DFT results

wurtzite SiC, under 6 GPa by PET-MAD-S 1.6+D3(BJ) (machine-learned potential) (remark: without LO-TO splitting) -> highest optical phonon frequency at Γ 858 cm⁻¹ [experiment: SiC (3C (zinc blende), F-43m) at ambient pressure: highest zone-centre phonon = 797.5 cm⁻¹ (292 K, FTIR reflectance)]
CuScO2 (R-3m) by PBEsol (remark: without LO-TO splitting) -> highest optical phonon frequency at Γ 481 cm⁻¹
tetragonal TaRhAl₂ (P4/mmm, No. 123) by r2SCAN (remark: without LO-TO splitting) -> highest optical phonon frequency at Γ 366 cm⁻¹
AlB2-type MgB₂ by PET-OMAD-S (machine-learned potential) (remark: without LO-TO splitting) -> highest optical phonon frequency at Γ 748 cm⁻¹